First-principles data

- CsSbO₂ in C2/c, #15, (0 0 1) slab, 7.1-Å-thick slab: HSE06@PBE calculated E_gap 3.57 eV
- Si2GeSn in P3m1, (11-20) surface, 6.1 Å film, hydrogen-capped: GGA-PBEsol calculated E_gap 1.82 eV
- α-CaH₂, (0 1 0) slab, 8.8-Å-thick slab: LDA calculated E_gap 3.00 eV
- TaGeC2 in P63mc: r2SCAN+rVV10 calculated E_gap 0.00 eV
- Mo₃S₄Se₂ in Cm, #8, ultrathin sheet, 1 ML: PBE+D3(BJ) calculated E_gap 1.71 eV
- β-TaNO in P2₁/c, #14, (0 0 1) slab, 5.2-Å-thick slab: HSE06@PBE calculated E_gap 3.07 eV; vs experiment: bulk TaNO (P21/c): band gap 2.5 eV
- wurtzite ZnSe in P6₃mc, #186, (112̄0) slab, 6.1-Å-thick slab: GGA-PBEsol calculated E_gap 2.62 eV; vs experiment: bulk ZnSe (wurtzite, P63mc): band gap 2.8 eV (300 K, direct)
- NiAl₄ in I4/m, #87, (1 1 0) slab, 13.0-Å-thick slab: GGA-PBE calculated E_gap 0.00 eV
- LaCuOSe in P4/nmm, #129: PBE+U+D3 calculated E_gap 1.87 eV; vs experiment: band gap 2.82 eV (tetragonal, direct)
- KYF2I2 in R3m, sheet, 3 layers: r²SCAN calculated E_gap 0.00 eV
- CuPt-ordered GaAlAs2 in R3m, (11-20) surface, 6.0 Å film: GGA-PBEsol calculated E_gap 0.19 eV
- TaWS₂Se₂ in Cm, #8, ultrathin sheet, 1 ML: PBE+D3(BJ) calculated E_gap 0.00 eV
- GaIn3O6 in Pm: HSE06@PBE calculated E_gap 2.41 eV
- ZrSiO₄, film with its surfaces parallel to the (001) planes, ~13 Å thick, outermost O replaced by Se: HSE06@PBE calculated E_gap 1.37 eV
- Hf₄TiSnS₁₂ in P1̄, #2, ultrathin sheet, 1 ML: HSE06 calculated E_gap 1.42 eV
- CdS, film with its surfaces parallel to the (110) planes, ~10 Å thick, outermost S replaced by Se: HSE06@PBE calculated E_gap 2.25 eV
- AgCuCl₂ in P3m1, #156: GGA-PBE calculated E_gap 0.33 eV
- Li2HOI in Pnma, (001) surface, 9.7 Å film: HSE06@PBE calculated E_gap 4.78 eV
- SnSi₂O₆ in C222, #21: r2SCAN+rVV10 calculated E_gap 3.87 eV
- α-quartz SiO₂ in P3₁21, #152, (0001) slab, 9.2-Å-thick slab: SCAN calculated E_gap 4.13 eV; vs experiment: bulk SiO2 (P3121): band gap 8.6 eV (XPS valence edge plus core-level electron energy loss onset)
- rock-salt LiH, (1 1 0) slab, 11.4-Å-thick slab: HSE06 calculated E_gap 4.12 eV
- ellisite (Tl₃AsS₃): LDA calculated E_gap 1.06 eV
- PtTe₂ in P3̄m1, #164, (101̄0) slab, 7.0-Å-thick slab: GGA-PBEsol calculated E_gap 0.00 eV; vs experiment: PtTe2 (layered 1T, P-3m1): band gap 0.5 eV (monolayer, scanning tunneling spectroscopy)
- Li₄CdP₂ in R3̄m, #166, (112̄0) slab, 6.6-Å-thick slab: HSE06@PBE calculated E_gap 1.54 eV
- Ge2SeS in Pmc21, sheet, 3 layers: LDA calculated E_gap 0.92 eV; vs experiment: bulk Ge2SeS (alloy, Pnma): band gap 1.38 eV (polarised absorption and photoreflectance)
- MoTe₂ in P2₁/m, #11: LDA calculated E_gap 0.00 eV; vs experiment: MoTe2 (1T', P21/m): optical gap 0.06 eV (monolayer, mechanically exfoliated, approximate, FTIR absorption)
- Ba₂TiO₄ in I4/mmm, #139: HSE06 calculated E_gap 3.16 eV
- LiHg₃ in P6₃/mmc, #194, (0001) slab, 9.4-Å-thick slab: optB86b-vdW calculated E_gap 0.00 eV; vs experiment: bulk LiHg3 (DO_19, P63/mmc): band gap 0 eV (a metal, no gap)
- PdSeS in Pca2₁, #29: HSE06 (remark: doubtful: the k-points may have missed a band edge, or a crossing of bands) calculated E_gap 0.81 eV; vs experiment: PdSeS (PdS2 type): band gap 0.65 eV
- ordered Si₀.₇₅Ge₀.₂₅ in P4̄m2, #115: r2SCAN+rVV10 calculated E_gap 0.52 eV
- β-HgS, (1 1 0) slab, 10.4-Å-thick slab: PW91 calculated E_gap 0.50 eV; vs experiment: HgS (F-43m): optical gap 0.54 eV (film, absorption edge from transmission and reflection)
- KYS2 in R-3m, (11-20) surface, 6.1 Å film: HSE06 calculated E_gap 2.85 eV; vs experiment: KYS2 (R-3m): band gap 4.01 eV (doped, band edge in photoluminescence excitation)